TiIrO4 (space group Cmmm) by DFT-PBEsol → lattice constant a 6.410 Å, lattice constant b 6.449 Å, lattice constant c 3.059 Å, density 7.985 g/cm³, mean distance to the nearest neighbour 1.969 Å, shortest distance from Ir to its first shell of neighbours 1.969 Å
HfO2 (space group Pca21), -2.4% biaxial strain in the (001) plane by DFT-PBE → lattice constant a 5.161 Å, lattice constant b 4.948 Å, lattice constant c 5.177 Å, density 10.58 g/cm³, mean distance to the nearest neighbour 2.057 Å, shortest distance from Hf to its first shell of neighbours 2.026 Å [experiment: unstrained HfO2 (tetragonal, P42/nmc): density 10.1 g/cm³]
ordered GaP0.875As0.125 (space group R3), biaxially strained by -2% in the (0001) plane by DFT-PBEsol → lattice constant a 9.263 Å, lattice constant c 11.69 Å, density 4.872 g/cm³, mean distance to the nearest neighbour 2.326 Å, shortest distance from P to its first shell of neighbours 2.314 Å, longest distance from P to its first shell of neighbours 2.394 Å
ordered In0.4Ga0.4Al0.2N (space group C2221), +1% axial strain in the [010] direction by DFT-PBE → lattice constant a 4.683 Å, lattice constant b 23.98 Å, lattice constant c 4.683 Å, density 5.888 g/cm³, mean distance to the nearest neighbour 2.008 Å, shortest distance from N to its first shell of neighbours 1.922 Å
ordered Sn0.75Ge0.25S0.5Se1.5 (space group P-3m1), biaxially strained by -0.8% in the (0001) plane by PBE+D3(BJ) → lattice constant a 3.712 Å, lattice constant c 23.89 Å, density 5.631 g/cm³, mean distance to the nearest neighbour 2.648 Å, shortest distance from Se to its first shell of neighbours 2.605 Å, longest distance from Se to its first shell of neighbours 2.698 Å
RhCuAl4 (space group I422) by DFT (LDA) → lattice constant a 5.944 Å, lattice constant c 4.951 Å, density 5.210 g/cm³, mean distance to the nearest neighbour 2.521 Å
Tm5V21B4 (space group P6/mmm) by DFT-PBE → lattice constant a 5.432 Å, lattice constant c 17.91 Å
Hf3VS8 (space group P2/m), -2% axial strain in the [010] direction by PBE+D3(BJ) → lattice constant a 6.131 Å, lattice constant b 3.450 Å, lattice constant c 11.41 Å, density 5.801 g/cm³, mean distance to the nearest neighbour 2.473 Å, shortest distance from V to its first shell of neighbours 2.404 Å
NiCuAl2 (space group P4/mmm) by DFT-PBE → lattice constant a 2.913 Å, lattice constant c 5.977 Å, density 5.769 g/cm³, mean distance to the nearest neighbour 2.524 Å, shortest distance from Cu to its first shell of neighbours 2.588 Å, longest distance from Cu to its first shell of neighbours 2.988 Å
BiCrO3 (space group P4mm), at p = 6 GPa by DFT-PBEsol → lattice constant a 3.797 Å, lattice constant c 3.932 Å, density 9.050 g/cm³, mean distance to the nearest neighbour 1.994 Å [experiment: BiCrO3 (perovskite, C2/c) at ambient pressure: density 8.715 g/cm³ (from unit-cell volume)]
In4N3As (space group Amm2), biaxially strained by -1% in the (010) plane by DFT-PBE → lattice constant a 3.672 Å, lattice constant b 7.687 Å, lattice constant c 10.69 Å, density 6.341 g/cm³, mean distance to the nearest neighbour 2.252 Å, shortest distance from As to its first shell of neighbours 2.528 Å
hcp Hf (space group P63/mmc) by DFT-PBE → lattice constant a 3.202 Å, lattice constant c 5.055 Å, density 13.21 g/cm³, mean distance to the nearest neighbour 3.132 Å [experiment: a = 3.2, c = 5.06 Å (hexagonal), density 13.31 g/cm³ (hexagonal, 298 K)]
rhombohedral BiFeO3 (space group R3c), biaxially strained by +1.5% in the (0001) plane by DFT-PBE → lattice constant a 5.703 Å, lattice constant c 13.88 Å, density 7.974 g/cm³, mean distance to the nearest neighbour 2.031 Å, shortest distance from O to its first shell of neighbours 1.964 Å, longest distance from O to its first shell of neighbours 2.530 Å [experiment: unstrained BiFeO3 (R3c): density 8.38 g/cm³ (bulk); unstrained BiFeO3 (R3c): a = 5.575, c = 13.865 Å (polycrystal, 300 K, time-of-flight neutron diffraction)]
α-cristobalite SiO2 (space group P43212), at p = 7.5 GPa by DFT-PBEsol → lattice constant a 4.642 Å, lattice constant c 6.220 Å, density 2.978 g/cm³, mean distance to the nearest neighbour 1.626 Å, shortest distance from Si to its first shell of neighbours 1.626 Å, longest distance from Si to its first shell of neighbours 1.631 Å [experiment: SiO2 (cristobalite, P41212) at ambient pressure: density 2.3 g/cm³ (listed as specific gravity); SiO2 (α-cristobalite, P41212) at ambient pressure: a = 4.957, c = 6.89 Å]
GeSiCSn (space group R3m) by rev-vdW-DF2 → lattice constant a 3.350 Å, lattice constant c 45.34 Å, density 5.234 g/cm³, mean distance to the nearest neighbour 2.205 Å
Ga2Al2SnO8 (space group C2/m) by DFT-PBEsol → lattice constant a 11.88 Å, lattice constant b 3.039 Å, lattice constant c 9.513 Å, density 5.102 g/cm³, mean distance to the nearest neighbour 1.871 Å, β of the conventional cell 123.4 °